Computed values

1. MoO3·H2O [P21, no. 4], element: H: r2SCAN+D4 electric field gradient Vzz at the H site 4.00 10²¹ V/m², H quadrupolar asymmetry parameter ηQ 0.09, CQ(²H) 0.276 MHz, highest zero-field quadrupole transition frequency of hydrogen-2 0.213 MHz
2. BaPt2 [Fd-3m, no. 227]: linear response in PBEsol dimensionless e-ph coupling constant 0.34
3. rock-salt strontium polonide: r2SCAN+rVV10 cell volume per atom 39.5 Å³/atom [measured: volume 39.23 Å³/atom (diffraction)]
4. ThIrGe [P-62m]: DFT-PBEsol phonon-limited resistivity along the most conductive direction at room temperature 31.91 uOhm cm, ratio of the resistivity along the least conductive direction to that along the most conductive 1.78, electron-phonon resistivity at 77 K in the Ziman approximation 9.37 uOhm cm, relative temperature coefficient of the electron-phonon resistivity, d(ln ρ)/dT, at room temperature 0.344 % per K, Drude relaxation time at room temperature 20.6 fs, PBEsol plasma energy 2.30 eV
5. KRuAs [P4/nmm, no. 129]: DFT-r2SCAN net magnetization 0.00 μ_B/atom
6. BaNiSi3 [I4mm]: DFT-r2SCAN cell volume per atom 18.5 Å³/atom
7. Ba2Zn2As2O [P-4m2, no. 115]: DFT-r2SCAN enthalpy of formation -1.35 eV per atom
8. Li3Sc(BO3)2 [P1, no. 1]: r2SCAN, of the electrons alone, at long wavelengths refraction index 1.734, birefringence 0.079